Crystal & Space group & Case & Theory & Result & experiment \\
\hline
TiO$_{2}$ & No. 180 & - & GGA-PBE & volume per atom 20.0 Å³/atom & TiO2 (P42/mnm): volume = 10.41 Å³/atom (diffraction) \\
SbSeS & C2/m & at 1.5 GPa & PBE+D3(BJ) & volume per atom 23.1 Å³/atom & - \\
PbAuO$_{2}$ & No. 194 & ε = +1.6% along [0001], all other strain components zero & PET-MAD-S 1.6 (machine-learned potential) & strain energy 2.960 meV atom⁻¹; σ (uniaxial, tension positive) 3.260 GPa & - \\
Sn$_{3}$CaO$_{4}$ & - & nanosheet, +1% equibiaxial in-plane strain & HSE06@PBE & theoretical band gap 2.73 eV & - \\
TiNbTaN$_{3}$ & No. 189 & - & DFT-LDA & density of states N(E) averaged over approximately E$_{F}$ ± 0.4 eV 0.259 states/eV per atom & - \\
FeBa$_{2}$HgO$_{4}$ & No. 123 & - & GGA-PBEsol & volume per atom 18.1 Å³/atom & - \\
PdPtSe$_{4}$ & No. 14 & under biaxial strain of -1% in the (010) plane & GGA-PBEsol & cell length a 5.674 Å; cell parameter along the b axis 5.878 Å; unit cell dimension c 7.730 Å; density ρ 7.954 g/cm3; average nearest-neighbour interatomic distance 2.420 Å; minimum first-shell distance around Pd 2.437 Å & - \\
Ni$_{3}$Co$_{3}$Fe$_{2}$ & No. 47 & - & DFT-LDA & magnetization M 1.46 μB/atom & - \\
AlB3Sb4 & P-6m2 & - & PBE+D3(BJ) & ΔH$_{f}$ 1.02 eV per atom & - \\
MgCdGe$_{2}$O$_{6}$ & No. 146 & - & GGA-PBE & theoretical direct band gap 2.382 eV & - \\
Mo4S3Se4Te & Cm & +1.6% uniaxial strain along [010], other dimensions held & GFN1-xTB (tight binding) & theoretical direct band gap 0.970 eV & - \\
tausonite (TiSrO$_{3}$) & - & - & r²SCAN & volume per atom 11.9 Å³/atom & volume = 11.91 Å³/atom (diffraction) \\
Mg$_{4}$Cd$_{4}$Te$_{7}$Se & No. 156 & - & GGA-PBEsol & density ρ 4.782 g/cm3; average nearest-neighbour interatomic distance 2.736 Å; cell length a 9.076 Å; unit cell dimension c 7.394 Å; mean distance d$_{avg}$ of the 4 nearest atoms from the Mg site 2.768 Å & - \\
O3-LCO & - & - & MACE-MPA-0 (machine-learned potential) & stiffness matrix element C44 37.25 GPa; Poisson's ratio (Voigt–Reuss–Hill average) 0.313; isotropic aggregate V$_{P}$ 6.914 km s⁻¹; polycrystalline transverse sound velocity 3.606 km s⁻¹; Debye temperature Θ$_{D}$ from the average sound velocity 588.5 K & Poisson's ratio = 0.24 (pulse-echo ultrasound), longitudinal speed of sound = 6.96 km/s (roughly, at 95% of full density, by pulse-echo ultrasound, on a textured polycrystal), transverse speed of sound = 4.088 km/s (polycrystal, 95% dense, ultrasonic pulse-echo) \\
ZrHfO$_{4}$ & No. 166 & - & SCAN & effective mass of electrons 0.93 m0 & - \\
W$_{3}$Ta$_{2}$ & No. 69 & +2% axial strain in the [100] direction & EAM (force field) & strain energy 5.258 meV atom⁻¹; σ (uniaxial, tension positive) 5.011 GPa & - \\